First-principles data

| Compound | Symmetry | Case | Theory | Remark | Result | lab value |
|---|---|---|---|---|---|---|
| trigonal As2C2Nb3Ti | P3m1 | Ag substituting for Ti, 1 in 4 | PBEsol | - | energy of substitution 5.16 eV | - |
| tetragonal Cu2F8Mg | I422 | - | LDA | - | calculated widest band gap in the vicinity of the Fermi level 1.179 eV; calculated E_gap (HOMO-LUMO) 1.179 eV | - |
| Y5Hf3N8 | R-3m | neutral Y vacancy (site 1 of 3), 32-atom cell | r2SCAN | - | mean outward relaxation of the nearest neighbours around the defect 0.070 Å; largest atomic shift in the host crystal 0.133 Å | - |
| rhombohedral Al3Cu (11-20) | R-3m | 4.2 Å film | LDA | doubtful: it includes the strain energy of another functional's geometry | E_surf 1.43 J/m² | - |
| Y4N3 | I4/mmm | (100) surface, 12.2 Å film | HSEsol | - | calculated band gap 0.00 eV | - |
| KInAs | P-1 | - | r2SCAN+D3(BJ) | - | volume 30.4 A^3/atom | - |
| Sc2GeSb2Te7 | P-3m1 | P substituting for Te (next to 3 Sc), 1 in 21 | r2SCAN+rVV10 | doubtful | energy of substitution 1.28 eV | - |
| tetragonal Ag2BaF2SrTe2 | P4mm | - | HISS+SOC | - | calculated widest band gap in the vicinity of the Fermi level 2.398 eV; calculated E_gap (HOMO-LUMO) 2.398 eV | - |
| monoclinic ClF2NaSn (110) | P2_1/m | 10.0 Å film | vdW-DF3-opt2 | doubtful: it includes the strain energy of another functional's geometry | E_surf 0.39 J/m² | - |
| Ta6Nb | R-3 | (11-20) surface, 12.3 Å film | vdW-DF | - | N(E) within ~0.2 eV of E_F 1.399 states/eV per atom | - |
| Cd3Zn2S3Te2 | Cm | (010) surface, 8.3 Å film | HSE06 | - | CBM depth below vacuum 3.59 eV | - |
| trigonal Be2MgP2 (11-20) | P-3m1 | 10.9 Å film | LAK | - | E_vac − E_VBM 4.96 eV | - |
| tetragonal CuMo (110) | P4/mmm | 5.4 Å film | HSE06 | - | work function 4.03 eV | - |
| C15 Mo2Zr | Fd-3m | neutral antisite Zr on the Mo sublattice, 24-atom cell | WC | - | N(E) within ~0.4 eV of E_F 0.713 states/eV per atom | - |
| MgZr4Zn | P4/mmm | - | SCAN+rVV10 | - | N(E) within ~0.2 eV of E_F 0.995 states/eV per atom | - |
| CdZn4Se2Te3 | Cm | (010) surface, 8.5 Å film | optB88-vdW | doubtful: it includes the strain energy of another functional's geometry | E_surf 0.40 J/m² | - |
| trigonal Ba2H3I | P-3m1 | neutral F in an interstitial position, 24-atom cell | r2SCAN | - | calculated widest band gap in the vicinity of the Fermi level 1.119 eV; calculated E_gap (HOMO-LUMO) 0.989 eV | - |
| tetragonal HfNbTa (100) | I4mm | 6.7 Å film | HISS | - | calculated band gap 0.00 eV | - |
| orthorhombic Hf5Ru6Zr | Cmmm | - | PBEsol | - | softest optical mode frequency at q = 0 (negative if unstable) 92.18 cm⁻¹ | - |
| tetragonal Ba3In2O6 | I4/mmm | Lu substituting for Ba (8-fold site), 1 in 9 | PBEsol+D3 | - | calculated widest band gap in the vicinity of the Fermi level 0.907 eV; calculated E_gap (HOMO-LUMO) 0.000 eV | undoped Ba3In2O6 (tetragonal, I4/mmm): band gap 2.8 eV (powder) |
| orthorhombic O7RuY3 | C222_1 | Lu substituting for Y (6-fold site), 1 in 12 | r2SCAN | not the ground state | calculated widest band gap in the vicinity of the Fermi level 0.879 eV; calculated E_gap (HOMO-LUMO) 0.879 eV | - |
| hexagonal calcium oxide | P6_3/mmc | P substituting for O, 1 in 16 | HSE06 | - | calculated widest band gap in the vicinity of the Fermi level 1.656 eV; calculated E_gap (HOMO-LUMO) 1.393 eV; total magnetization of the cell 1 μB; highest spin magnetic moment among all atomic sites 0.563 μB | undoped CaO (Fm-3m): band gap 7.0 eV |
| trigonal C2HfSb2Sc3 | P3m1 | Ti substituting for Sc (site 2 of 3), 1 in 12 | PBEsol | - | energy of substitution 0.15 eV | - |
| trigonal Sn2TaTi3 | P-3m1 | neutral antisite Sn on the Ta sublattice, 54-atom cell, from the pure elements | SevenNet-0 (machine-learned potential) | - | formation enthalpy -0.20 eV | - |